| Compound | Symmetry | Case | Method | Volume [Å³ per atom] | observed |
|---|---|---|---|---|---|
| Sc$_{2}$AlGaO$_{6}$ | R$\bar{3}$, rhombohedral | P = 15 GPa | rev-vdW-DF2 | 9.5 | - |
| rocksalt tin carbide | - | - | PET-MAD-S 1.6 (machine-learned potential) | 13.4 | - |
| NaMnO2 | P-1 | - | MACE-MPA-0+D3(BJ) (machine-learned potential) | 11.2 | NaMnO2 (C2/m): volume = 10.70 Å³/atom (diffraction) |
| rutile (titanium dioxide) | - | - | GFN1-xTB (tight binding) | 9.3 | volume = 10.41 Å³/atom (diffraction) |